Computed values

## ZnCdTe2 (space group P3m1)
mBJ results
calculated largest Eg near the Fermi energy: 1.875 eV
calculated E_gap (HOMO-LUMO): 1.875 eV

## WSSe, I_{S} in a sheet, 1 in every 12 substituted
DFT-PBE results
calculated largest Eg near the Fermi energy: 1.503 eV
calculated E_gap (HOMO-LUMO): 0.000 eV

## TiSi5C6 (space group P3m1)
DFT-HSE06 results
calculated largest Eg near the Fermi energy: 1.771 eV
calculated E_gap (HOMO-LUMO): 1.771 eV

## Na2PdC2 (space group P-3m1), neutral C vacancy, 30-atom cell
HSE06@PBE results
calculated largest Eg near the Fermi energy: 1.092 eV
calculated E_gap (HOMO-LUMO): 1.092 eV
net spin magnetic moment per cell: 1.999 μ_B
maximum local spin moment: 0.296 μ_B
expt.: undoped Na2PdC2 (P-3m1): smallest direct gap 2.09 eV (powder, diffuse reflectance)

## TiSiO4 (space group Cmmm), F_{O} (next to 1 Si and 2 Ti), F doping level: 6.25%
DFT-PBE results
remark: doubtful
calculated largest Eg near the Fermi energy: 0.927 eV

## ZrHf3O8 (space group I-42m), Vac_{O}^{×} (4-fold site), 24-atom supercell
HSE06@PBE results
calculated largest Eg near the Fermi energy: 3.472 eV
calculated E_gap (HOMO-LUMO): 2.140 eV

## MgO
DFT-r2SCAN results
calculated largest Eg near the Fermi energy: 5.360 eV
calculated E_gap (HOMO-LUMO): 5.360 eV
expt.: band gap 7.77 eV (rocksalt, 300 K)

## Ga2In6PAs7 (space group Pm)
r2SCAN+D3(BJ)-ATM results
calculated largest Eg near the Fermi energy: 0.227 eV
calculated E_gap (HOMO-LUMO): 0.227 eV

## Mg4TeO7 (space group F-43m)
DFT-PBEsol results
calculated largest Eg near the Fermi energy: 0.713 eV
calculated E_gap (HOMO-LUMO): 0.713 eV

## Sn4S7Se (space group P1)
DFT-r2SCAN results
calculated largest Eg near the Fermi energy: 1.274 eV
calculated E_gap (HOMO-LUMO): 1.274 eV

## NbLi3S2Te2 (space group Cmm2)
HSE06@PBE results
calculated largest Eg near the Fermi energy: 2.104 eV
calculated E_gap (HOMO-LUMO): 2.104 eV

## rhombohedral Al4C3, (0001) biaxial strain, ε∥ = +1.5%
PBE0@PBE results
calculated largest Eg near the Fermi energy: 2.874 eV
calculated E_gap (HOMO-LUMO): 2.874 eV
expt.: unstrained Al4C3 (R-3m): band gap 3.0 eV (approximate value)